DFT results

Task: estimate the HSEsol result for the yttrium cobalt boride YCo3B2 (space group P6/mmm) (remark: without LO-TO splitting).
Answer: ω_max(Γ) 614 cm-1

Q: What does r2SCAN0 give for ZrMn2O6 (space group P-31m) (remark: not the ground state)?
A: The net magnetization is 0.67 μ_B/atom.

Task: estimate the r2SCAN result for the niobium oxide NbO (space group Pm-3m) (+0.5% uniaxial strain along [111]).
Answer: volume per atom 12.5 Å^3/atom
Measurements on unstrained NbO (Pm-3m) find a volume of 12.44 Å³/atom (diffraction).

Q: What does HSE06 give for scheelite-type LuVO4 (space group I41/a) (at 10 GPa) (remark: without LO-TO splitting)?
A: The ω_max(Γ) is 905 cm-1.
When LuVO4 (I41/a) at ambient pressure is measured, the highest zone-centre phonon is 830 cm⁻¹ (Raman).

Task: estimate the GAM result for Ba2Mg2P2O (space group I4/mmm).
Answer: lowest optical phonon frequency at Γ (imaginary shown as negative) 71.77 cm-1

Task: estimate the PBEsol result for CuSiNS (space group P63mc) (remark: without LO-TO splitting).
Answer: ω_max(Γ) 1262 cm-1

Q: What does DD-PBE0 give for CuLi4AsBrCl (space group Imm2)?
A: The calculated lowest direct bandgap is 2.615 eV.

Task: estimate the r2SCAN+rVV10 result for W4Se5Te3 (space group P3m1) (+3% uniaxial strain along [1-100], other dimensions held).
Answer: total energy per atom referenced to zero strain 10.53 meV atom⁻¹ and applied uniaxial stress (σ > 0 for tension) 4.854 GPa

Task: estimate the PET-OMat-S (machine-learned potential) result for Nb3IrPd2 intermetallic (space group P4/mmm) (remark: without LO-TO splitting).
Answer: ω_max(Γ) 224 cm-1

Task: estimate the HSE06 result for α-quartz GeO2 (space group P3121) (remark: without LO-TO splitting).
Answer: ω_max(Γ) 972 cm-1
In the lab, GeO2 (P3121) shows a highest zone-centre phonon of 960 cm⁻¹ (Raman).

Task: estimate the MACE-MPA-0+D3(BJ) (machine-learned potential) result for SnZnAg2S3Te (space group Cm).
Answer: compression modulus 51 GPa

Q: What does PBEsol give for TiAgNaRb2Se4 (space group C222) (at 8 GPa)?
A: The volume per atom is 24.0 Å^3/atom.

Q: What does LDA give for CsZn2 (space group Imma)?
A: The lowest optical phonon frequency at Γ (imaginary shown as negative) is -41.64 cm-1.

Q: What does PBEsol give for Y3RuZn2 (space group P4/mmm)?
A: The compression modulus is 80 GPa.

Task: estimate the r2SCAN result for MgCdInBi intermetallic (space group Pmmm) (-0.8% uniaxial strain along [001]) (remark: without LO-TO splitting).
Answer: ω_max(Γ) 169 cm-1

Task: estimate the rVV10 result for Zr2Hf2S3Se5 (space group P3m1) (-1.5% biaxial strain in the (0001) plane) (remark: without LO-TO splitting).
Answer: ω_max(Γ) 316 cm-1

Q: What does vdW-DF3-opt1 give for the cadmium selenide CdSe (space group P3221)?
A: The volume per atom is 24.5 Å^3/atom.
Experimentally, CdSe (P63mc) has a volume of 28.05 Å³/atom (diffraction).

Q: What does r2SCAN+D3(BJ) give for H2InBr5 (space group P1) (on the lattice of H2GaBr5) (remark: without LO-TO splitting)?
A: The ω_max(Γ) is 2389 cm-1.

Q: What does PBEsol give for the lead tantalum oxide PbTa2O6 (space group P4/mmm)?
A: The formation enthalpy is -2.59 eV/atom.

Task: estimate the HSE06 result for CoSrO6Br (space group P312) (on the lattice of SrCoO6I).
Answer: average distance from each atom to its closest neighbor 1.897 Å and mean distance between the bromine site and the 6 closest atoms 1.798 Å

Task: estimate the HSEsol+SOC result for the indium selenide In2Se (space group P-3m1) (on the lattice of In2Te).
Answer: mean density of states in a window of roughly ±0.2 eV centred on EF 0.202 states/eV per atom

Task: estimate the MACE-MPA-0 (machine-learned potential) result for Ti2Co3NiAl6 intermetallic (space group I4mm).
Answer: formation enthalpy -0.55 eV/atom

Q: What does r2SCAN give for Nb3Au2 intermetallic (space group I4/mmm) (+3% uniaxial strain along [100], other dimensions held)?
A: The mean density of states in a window of roughly ±0.2 eV centred on EF is 0.661 states/eV per atom, the total energy per atom referenced to zero strain is 11.95 meV atom⁻¹ and the applied uniaxial stress (σ > 0 for tension) is 6.884 GPa.

Q: What does HSE06+D3 give for AsCl2Br (space group P1) (at 4 GPa)?
A: The volume per atom is 25.4 Å^3/atom.

Task: estimate the PET-OMat-S (machine-learned potential) result for CaPd2Sn intermetallic (space group R-3m) (remark: without LO-TO splitting).
Answer: ω_max(Γ) 213 cm-1

Q: What does r2SCAN give for the strontium silver telluride SrAg2Te2 (space group Fmmm)?
A: The calculated Eg is 0.98 eV.

Task: estimate the LDA result for Y2CuO2 (space group I4/mmm).
Answer: volume per atom 16.5 Å^3/atom

Q: What does SG4 give for Ru3AgCu2 (space group P4/mmm)?
A: The formation enthalpy is 0.50 eV/atom.

Q: What does PET-OMAD-S (machine-learned potential) give for the magnesium tantalum niobium nitride Mg4TaNbN6 (space group C2)?
A: The formation enthalpy is -1.20 eV/atom.

Q: What does HISS give for Ti3Mo2Pt intermetallic (space group P4/mmm) (at 2 GPa)?
A: The lowest optical phonon frequency at Γ (imaginary shown as negative) is 44.71 cm-1.

Q: What does r2SCAN give for the magnesium germanide Mg2Ge (space group P-62m)?
A: The calculated density is 3.397 g/cc, the average distance from each atom to its closest neighbor is 2.744 Å, the lattice parameter a is 7.064 Å, the c lattice constant is 4.115 Å and the min. NN distance for Mg is 2.669 Å.
In experiments on Mg2Ge (cubic, Fm-3m), the density is 3.09 g/cm³.

Q: What does PBEsol give for CaC2N2SeS (space group P-1) (remark: doubtful: it relaxed to a cell whose proportions differ from the given one's by over 8%)?
A: The εs is 8.3.